Computed values

KGdTe$_{2}$ (space group #166), under uniaxial strain of +1.6% in the [0001] direction
functional: PET-OMat-S (machine-learned potential)
mean atomic volume: 37.4 Å^3/atom
expt.: unstrained KGdTe2 (R-3m): volume 35.66 Å³/atom (diffraction)

MgHf2Au3 (space group P4/mmm), at 10 GPa
functional: N12
lowest zone-centre optic mode frequency (negative when imaginary): 71.55 cm^-1

Cd3Zn4S7 (space group R3m)
functional: r2SCAN+rVV10
formation energy from the elements: -0.92 eV/atom

Cu$_{2}$GeSTeSe (space group #4)
functional: r²SCAN
volumetric mass density: 5.504 g/cm³
mean NN distance: 2.341 angstrom
lattice parameter a: 6.810 angstrom
b-axis lattice constant: 6.507 angstrom
unit-cell edge length c: 6.835 angstrom
conventional unit-cell parameter β: 119.2 degrees

TaPt2 (space group Cmcm), +0.75% uniaxial strain along [100]
functional: HSE06
computed energy band gap: 0.00 eV

In5AlSb6 (space group R3)
functional: r²SCAN
hole effective mass (harmonic mean over directions): 0.070 m_0

Sr$_{2}$ZrPbO$_{6}$ (space group #14)
functional: mBEEF
remark: doubtful: it includes the strain energy of another functional's geometry
alloy formation enthalpy from the Pnma parent compounds SrZrO$_{3}$ and SrPbO$_{3}$: 1.977 meV atom⁻¹

ScInAlN$_{3}$ (space group #156)
functional: LDA
mean atomic volume: 10.4 Å^3/atom

WMo$_{8}$ (space group #139), biaxial ε$_{∥}$ = +3.6%, (100) plane
functional: HSE06
mean atomic volume: 16.2 Å^3/atom

Pt3Li2 (space group P-3m1)
functional: LDA
D(E) averaged from about 0.2 eV below to about 0.2 eV above E$_{F}$: 0.450 states/eV per atom

Cs5ClI4 (space group Immm)
functional: PET-MAD-S 1.6 (machine-learned potential)
bulk modulus: 9 GPa

GaSb-I
functional: sX-LDA
computed energy band gap: 0.41 eV
expt.: band gap 0.67 eV (zincblende, 300 K)